Calculated properties

Crystal  Space group  Case  Theory  Remark  Result  experiment
Ti<sub>6</sub>AlGa<sub>2</sub>N<sub>3</sub>  C2/m  fixed Zr<sub>6</sub>AlGa<sub>2</sub>N<sub>3</sub> cell  DFT-r2SCAN  -  average DOS within approximately ±0.4 eV of the Fermi level 0.620 states/eV per atom  -
Ba<sub>3</sub>OsSb<sub>2</sub>O<sub>6</sub>  P-3m1  -  DFT (LDA)  -  average DOS within approximately ±0.4 eV of the Fermi level 0.388 states/eV per atom  -
La<sub>4</sub>RhAu<sub>2</sub>In  R-3m  4.5 GPa  DFT-r2SCAN  -  average DOS within approximately ±0.2 eV of the Fermi level 0.601 states/eV per atom  -
monoclinic Cu<sub>6</sub>Sn<sub>5</sub>  -  -  PET-OMat-S (machine-learned potential)  -  V/N 18 A^3/atom  volume = 17.78 Å³/atom (diffraction)
MoAg  R-3m  -  DFT (LDA)  -  V/N 15 A^3/atom  -
ordered Sn<sub>0.8</sub>Ge<sub>0.2</sub>Te  I4/mmm  ε = +3% along [001], all other strain components zero  DFT-r2SCAN  -  theoretical band gap 0.2 eV  -
hexagonal Y<sub>2</sub>O<sub>3</sub>  P-3m1  -1% [11-20] uniaxial strain  B3PW91  -  theoretical E<sub>g</sub> (direct) 6.408 eV  unstrained Y2O3 (cubic, Ia-3): band gap = 5.6 eV
TaIr5  C2/m  -  DFT-HSE06  -  theoretical band gap 0.0 eV  -
GaAl<sub>4</sub>AsSb<sub>4</sub>  R3m  -  DFT-r2SCAN  doubtful: the gap is so narrow that the bands may be crossed or inverted  theoretical band gap 0.0 eV  -
Sc4ZrHg  P4/mmm  -  MS1  -  theoretical band gap 0.0 eV  -
MnSn<sub>2</sub>  I4/mcm  +1.2% (110) biaxial strain  DFT-PBEsol  -  magnetization M 0.7 μ_B/atom  -
WSb<sub>4</sub>  C2/c  -  HSE12s  -  theoretical band gap 0.0 eV  -
B<sub>3</sub>Al<sub>5</sub>As<sub>3</sub>P<sub>5</sub>  R3m  -  DFT-HSE06  doubtful: it includes the strain energy of another functional's geometry  ΔH<sub>f</sub> -0.3 eV per atom  -
BAl3PSb3  R3m  -  DFT-PBEsol  -  theoretical band gap 0.0 eV  -
B<sub>8</sub>P<sub>6</sub>SbAs  Amm2  ε = -3.6% along [001], all other strain components zero  DFT-HSE06  -  theoretical E<sub>g</sub> (direct) 1.459 eV; hole effective mass m<sub>h</sub>* harmonically averaged over directions 0.305 m_0; E<sub>strain</sub> 17.30 meV/atom; uniaxial stress (+ tensile, − compressive) -12.37 GPa  -
Cu2ZnTiS2Se2  Ama2  -  PBEsol+DMFT  -  highest long-lived on-site d-electron moment in the paramagnetic (PM) phase 0.374 Bohr magnetons; largest instantaneous d-shell moment m<sub>inst</sub> 1.526 Bohr magnetons; quasiparticle mass enhancement 1.317  -
Tl<sub>2</sub>NiV<sub>3</sub>O<sub>8</sub>  R-3m  -  DFT-r2SCAN  -  magnetization M 0.5 μ_B/atom  -
CsAuSe<sub>2</sub>  P4/mbm  1 GPa  WC  -  theoretical band gap 0.9 eV  -
Na<sub>2</sub>BeGeSb<sub>2</sub>  P3m1  -  DFT (LDA)  -  onset of the high-absorption region (α ≥ 10/μm) 1.445 eV; reflectivity at 589 nm 48.62 %; refractive index at 589 nm 4.341; k at 589 nm 2.296; refractive index at 193 nm 0.780; k at 193 nm 2.076  -
UPdSb<sub>2</sub>  P4/nmm  +3% (001) biaxial strain  DFT (LDA)  -  theoretical band gap 0.0 eV  -
Ag<sub>4</sub>NiIn<sub>3</sub>  P2/m  -  DFT-PBEsol  -  average DOS within approximately ±0.2 eV of the Fermi level 0.325 states/eV per atom  -
ScMnNS  P4/mmm  -  PET-OMat-S (machine-learned potential)  -  V/N 14 A^3/atom  -
Sn<sub>2</sub>S<sub>2</sub>SeTe  P2<sub>1</sub>/m  -  PET-OMat-S (machine-learned potential)  doubtful: it relaxed to a cell whose proportions differ from the given one's by over 8%  K<sub>0</sub> 12 GPa  -
Li3PdGa2Al3  P-62m  -  DFT-PBEsol  -  lowest ω<sub>opt</sub>(Γ) (< 0 if imaginary) 69.26 cm-1  -